DFT results

[MACE-MPA-0 (machine-learned potential)] TaCu3 (Fm-3m): arithmetic mean of the Voigt and Reuss shear moduli = 55.47 GPa, E_Hill = 151.8 GPa, elastic stiffness constant C11 = 310.6 GPa, elastic stiffness constant C12 = 85.25 GPa, elastic stiffness constant C13 = 180.6 GPa, elastic stiffness constant C33 = 217.4 GPa
[PBEsol] In4BAs3Sb2 (Cm, no. 8): arithmetic mean of the Voigt and Reuss shear moduli = 28.69 GPa, E_Hill = 73.73 GPa, Poisson's ratio νH in the Hill approximation = 0.285, calculated Vickers hardness (empirical relation) = 4.332 GPa, polycrystalline P-wave velocity = 4.060 km s⁻¹, transverse sound velocity vt of the polycrystalline aggregate = 2.227 km s⁻¹
[PET-OMat-S (machine-learned potential)] In8NP7 (P-4m2, no. 115): arithmetic mean of the Voigt and Reuss shear moduli = 32.53 GPa, E_Hill = 83.13 GPa, elastic stiffness constant C11 = 113.8 GPa, elastic stiffness constant C12 = 25.87 GPa, elastic stiffness constant C13 = 48.35 GPa, elastic stiffness constant C33 = 88.57 GPa
[PET-OMAD-S (machine-learned potential)] MgZrTa (Cmme, no. 67): arithmetic mean of the Voigt and Reuss shear moduli = 25.41 GPa, E_Hill = 68.67 GPa, Poisson's ratio νH in the Hill approximation = 0.351, polycrystalline P-wave velocity = 3.697 km s⁻¹, transverse sound velocity vt of the polycrystalline aggregate = 1.772 km s⁻¹, θD from the mean sound velocity = 217.5 K
[PBE0-1/3] Sr2ScSbO6 (C2/m, no. 12): arithmetic mean of the Voigt and Reuss shear moduli = 82.23 GPa, E_Hill = 211.8 GPa, Poisson's ratio νH in the Hill approximation = 0.288, polycrystalline P-wave velocity = 6.978 km s⁻¹, transverse sound velocity vt of the polycrystalline aggregate = 3.810 km s⁻¹, θD from the mean sound velocity = 540.3 K
[PBEsol] Cu2ZnSiSe2Te2 (Fmm2, no. 42): arithmetic mean of the Voigt and Reuss shear moduli = 27.63 GPa, E_Hill = 72.59 GPa, Poisson's ratio νH in the Hill approximation = 0.313, polycrystalline P-wave velocity = 4.244 km s⁻¹, transverse sound velocity vt of the polycrystalline aggregate = 2.212 km s⁻¹, θD from the mean sound velocity = 258.0 K
[PET-MAD-S 1.6 (machine-learned potential)] Lu2ScInN4 (P4/mmm, no. 123): arithmetic mean of the Voigt and Reuss shear moduli = 140.6 GPa, E_Hill = 333.9 GPa, elastic stiffness constant C11 = 356.5 GPa, elastic stiffness constant C12 = 87.31 GPa, elastic stiffness constant C13 = 87.40 GPa, elastic stiffness constant C33 = 363.0 GPa
[PBEsol] Cd5MgSe3Te3 (P3m1, no. 156): arithmetic mean of the Voigt and Reuss shear moduli = 13.64 GPa, E_Hill = 37.14 GPa, elastic stiffness constant C11 = 63.65 GPa, elastic stiffness constant C12 = 37.17 GPa, elastic stiffness constant C13 = 31.69 GPa
[HSE06+D3(BJ)] WTiS2Se2 (P-6m2, no. 187): arithmetic mean of the Voigt and Reuss shear moduli = 39.94 GPa, E_Hill = 99.17 GPa, elastic stiffness constant C11 = 203.3 GPa, elastic stiffness constant C12 = 61.37 GPa, elastic stiffness constant C13 = 11.62 GPa, elastic stiffness constant C33 = 79.44 GPa
[PET-OMat-S (machine-learned potential)] MoB3 (C2/m): arithmetic mean of the Voigt and Reuss shear moduli = 187.4 GPa, E_Hill = 457.1 GPa, Poisson's ratio νH in the Hill approximation = 0.220, polycrystalline P-wave velocity = 9.179 km s⁻¹, transverse sound velocity vt of the polycrystalline aggregate = 5.501 km s⁻¹, θD from the mean sound velocity = 884.1 K
[PBEsol] Al3GaGeO8 (Cm, no. 8): arithmetic mean of the Voigt and Reuss shear moduli = 90.92 GPa, E_Hill = 232.8 GPa, frequency of the highest optical mode at Γ in the computed cell = 865.0 cm-1, energy relative to the composition-weighted average of Ga4GeO8 and Al4GeO8 in their C2/m forms = 10.97 meV per atom, Poisson's ratio νH in the Hill approximation = 0.281, polycrystalline P-wave velocity = 8.255 km s⁻¹
[r2SCAN] Bi2O2Te (Fmmm, no. 69): arithmetic mean of the Voigt and Reuss shear moduli = 34.98 GPa, E_Hill = 91.56 GPa, elastic stiffness constant C11 = 152.1 GPa, elastic stiffness constant C12 = 68.25 GPa, elastic stiffness constant C13 = 46.54 GPa, elastic stiffness constant C33 = 108.1 GPa
[PBEsol] RbLiSe (P4/nmm, no. 129): arithmetic mean of the Voigt and Reuss shear moduli = 14.34 GPa, E_Hill = 35.87 GPa, elastic stiffness constant C11 = 47.63 GPa, elastic stiffness constant C12 = 10.78 GPa, elastic stiffness constant C13 = 15.97 GPa
[Stillinger-Weber (force field)] Zn3S2Te (I-4m2, no. 119): arithmetic mean of the Voigt and Reuss shear moduli = 29.02 GPa, E_Hill = 78.61 GPa, elastic stiffness constant C11 = 167.5 GPa, elastic stiffness constant C12 = 62.28 GPa, elastic stiffness constant C13 = 68.25 GPa, elastic stiffness constant C33 = 100.3 GPa
[PBEsol] Na4SeS (P4/mmm, no. 123): arithmetic mean of the Voigt and Reuss shear moduli = 16.86 GPa, E_Hill = 42.10 GPa, frequency of the highest optical mode at Γ in the computed cell = 241.4 cm-1, energy relative to the composition-weighted average of Na2S and Na2Se in their Fm-3m forms = 4.130 meV per atom, Poisson's ratio νH in the Hill approximation = 0.249, polycrystalline P-wave velocity = 4.664 km s⁻¹
[PET-MAD-S 1.6 (machine-learned potential)] Ta2CdC (P6_3/mmc, no. 194): arithmetic mean of the Voigt and Reuss shear moduli = 90.29 GPa, E_Hill = 231.4 GPa, elastic stiffness constant C11 = 297.5 GPa, elastic stiffness constant C12 = 109.1 GPa, elastic stiffness constant C13 = 116.5 GPa, elastic stiffness constant C33 = 311.3 GPa
[PBEsol] KY2NbO6 (C2/m, no. 12): arithmetic mean of the Voigt and Reuss shear moduli = 54.77 GPa, E_Hill = 141.8 GPa, Poisson's ratio νH in the Hill approximation = 0.294, polycrystalline P-wave velocity = 6.176 km s⁻¹, transverse sound velocity vt of the polycrystalline aggregate = 3.336 km s⁻¹
[PBEsol] gamma-CuBr: arithmetic mean of the Voigt and Reuss shear moduli = 12.30 GPa, E_Hill = 34.30 GPa, elastic stiffness constant C11 = 63.06 GPa, elastic stiffness constant C12 = 49.85 GPa, elastic stiffness constant C44 = 18.62 GPa, Poisson's ratio νH in the Hill approximation = 0.395 [expt.: C11 43.5 GPa, C12 34.9 GPa, C44 14.7 GPa]
[PET-OMAD-S (machine-learned potential)] B2 RuAl (Pm-3m): arithmetic mean of the Voigt and Reuss shear moduli = 98.94 GPa, E_Hill = 255.6 GPa, elastic stiffness constant C11 = 299.8 GPa, elastic stiffness constant C12 = 157.2 GPa, elastic stiffness constant C44 = 123.2 GPa, Poisson's ratio νH in the Hill approximation = 0.292 [expt.: shear modulus 106 GPa (polycrystal, experimental column of Table 8), Young's modulus 267 GPa, Poisson's ratio 0.28 (polycrystal, experimental column of Table 8)]
[PET-OMat-S (machine-learned potential)] KAg2Sb (Fm-3m): arithmetic mean of the Voigt and Reuss shear moduli = 4.28 GPa, E_Hill = 12.36 GPa, elastic stiffness constant C11 = 45.96 GPa, elastic stiffness constant C12 = 32.96 GPa, elastic stiffness constant C44 = 3.21 GPa, Poisson's ratio νH in the Hill approximation = 0.445
[MACE-MPA-0 (machine-learned potential)] Na2Be2AsP (Imma, no. 74): arithmetic mean of the Voigt and Reuss shear moduli = 31.22 GPa, E_Hill = 77.09 GPa, frequency of the highest optical mode at Γ in the computed cell = 535.4 cm-1, energy relative to the composition-weighted average of NaBeP and NaBeAs in their P4/nmm forms = 1.912 meV per atom, Poisson's ratio νH in the Hill approximation = 0.235, polycrystalline P-wave velocity = 5.651 km s⁻¹
[PET-OMat-S (machine-learned potential)] Y3Ru2Ga (P4/mmm): arithmetic mean of the Voigt and Reuss shear moduli = 36.78 GPa, E_Hill = 96.77 GPa, elastic stiffness constant C11 = 151.0 GPa, elastic stiffness constant C12 = 65.43 GPa, elastic stiffness constant C13 = 59.07 GPa, elastic stiffness constant C33 = 123.1 GPa
[PBEsol] Cu3In2ScO6 (C2/m, no. 12): arithmetic mean of the Voigt and Reuss shear moduli = 37.73 GPa, E_Hill = 103.7 GPa, Poisson's ratio νH in the Hill approximation = 0.374, polycrystalline P-wave velocity = 5.673 km s⁻¹, transverse sound velocity vt of the polycrystalline aggregate = 2.544 km s⁻¹
[PBEsol] YAgSe2 (Pmm2, no. 25): arithmetic mean of the Voigt and Reuss shear moduli = 24.19 GPa, E_Hill = 63.56 GPa, Poisson's ratio νH in the Hill approximation = 0.314, polycrystalline P-wave velocity = 3.694 km s⁻¹, transverse sound velocity vt of the polycrystalline aggregate = 1.925 km s⁻¹, θD from the mean sound velocity = 226.9 K